| formula | space group | case | theory | result | expt. |
|---|---|---|---|---|---|
| Zr5PtFe4 | P4/mmm | ferromagnetic (110) planes stacked antiferromagnetically | PBEsol | DOS within ~0.4 eV of E_F 0.756 states/eV per atom; largest atomic spin magnetic moment 0.000 μB; energy difference E − E(FM start) -4.52 meV per Fe atom | - |
| HfZn3AlGa2 | C2/m | C2/m configuration, 33% heteroatomic pairs | MS-B86bl | DOS within ~0.4 eV of E_F 0.283 states/eV per atom | - |
| YCo3 | R-3m | - | WC | DOS within ~0.4 eV of E_F 1.324 states/eV per atom; spin polarisation in the vicinity of the Fermi level -55.75 %; largest atomic spin magnetic moment 1.487 μB | ordered moment 0.4 μB (single crystal, for Co, polarised neutron diffraction) |
| TaCoSe2 | P21/c | at 6 GPa | vdW-DF3-opt2 | DOS within ~0.4 eV of E_F 0.678 states/eV per atom | - |
| Ba5YC6 | C2/m | - | LDA | DOS within ~0.4 eV of E_F 1.110 states/eV per atom | - |
| ordered Mg3Si0.5Ge1.5 | Amm2 | - | WC | DOS within ~0.4 eV of E_F 0.298 states/eV per atom | - |
| Hf2RuAl3 | P63/mmc | under uniaxial strain of +1.2% in the [11-20] direction | r2SCAN | DOS within ~0.4 eV of E_F 0.679 states/eV per atom; E_strained − E_unstrained 1.510 meV per atom; uniaxial stress σ (positive in tension) 2.464 GPa | - |
| ScTiPbN | P63mc | - | r2SCAN | DOS within ~0.4 eV of E_F 0.533 states/eV per atom | - |
| GaAl5N5Sb | P3m1 | biaxial ε_∥ = +1.5%, (0001) plane | BEEF-vdW | DOS within ~0.4 eV of E_F 0.100 states/eV per atom | - |
| PbSi7C3Ge5 | R3m | - | AM05 | DOS within ~0.4 eV of E_F 0.123 states/eV per atom | - |
| NbW3Se6Te2 | P-6m2 | - | HSE06+D3(BJ) | DOS within ~0.4 eV of E_F 0.214 states/eV per atom | - |
| Ta5S8 | C2/m | at 1.5 GPa | LDA | DOS within ~0.4 eV of E_F 0.360 states/eV per atom | - |
| CrRh2Pb | I4/mmm | - | revTPSS | DOS within ~0.4 eV of E_F 0.534 states/eV per atom; largest atomic spin magnetic moment 2.934 μB | - |
| NiPt3Si8 | Pm-3m | biaxial ε_∥ = -1.2%, (110) plane | PBEsol | DOS within ~0.4 eV of E_F 0.325 states/eV per atom; average in-plane normal stress (+ tensile, − compressive) -1.164 GPa | - |
| TaS2 | P-6m2 | - | HSE12s | DOS within ~0.4 eV of E_F 0.545 states/eV per atom | - |
| ordered Cd2SnS0.5Te2.5 | P3m1 | - | r2SCAN | DOS within ~0.4 eV of E_F 0.144 states/eV per atom | - |
| TiMoHfO9 | P4mm | at the lattice parameters of TiMoIrO9 | r2SCAN+rVV10 | DOS within ~0.4 eV of E_F 0.305 states/eV per atom; spin polarisation in the vicinity of the Fermi level -83.00 %; largest atomic spin magnetic moment 1.300 μB | - |
| Fe5Pt4Ni4 | I4/m | - | PBEsol | DOS within ~0.4 eV of E_F 1.080 states/eV per atom; spin polarisation in the vicinity of the Fermi level -41.92 %; largest atomic spin magnetic moment 2.766 μB | - |
| TaNb2Si6 | I212121 | I212121 configuration, 33% heteroatomic pairs | MVS | DOS within ~0.4 eV of E_F 0.277 states/eV per atom | - |
| MnFeCo6 | Pmmm | - | HSE06 | DOS within ~0.4 eV of E_F 0.311 states/eV per atom; spin polarisation in the vicinity of the Fermi level -36.51 %; largest atomic spin magnetic moment 3.651 μB | - |
| In2Au4BiSb | Amm2 | +0.8% uniaxial strain along [010] | r2SCAN | DOS within ~0.4 eV of E_F 0.374 states/eV per atom; uniaxial stress σ (positive in tension) 0.146 GPa | - |
| Sb3Ga3N5As | P3m1 | at 1 GPa | rev-vdW-DF2 | DOS within ~0.4 eV of E_F 0.258 states/eV per atom | - |
| Mn3CoRuGe3 | P6322 | - | MS-B86bl | DOS within ~0.4 eV of E_F 0.653 states/eV per atom; spin polarisation in the vicinity of the Fermi level -36.91 %; largest atomic spin magnetic moment 3.378 μB | - |
| GaBi4Se7 | P-3m1 | - | HSE06 | DOS within ~0.4 eV of E_F 0.228 states/eV per atom | - |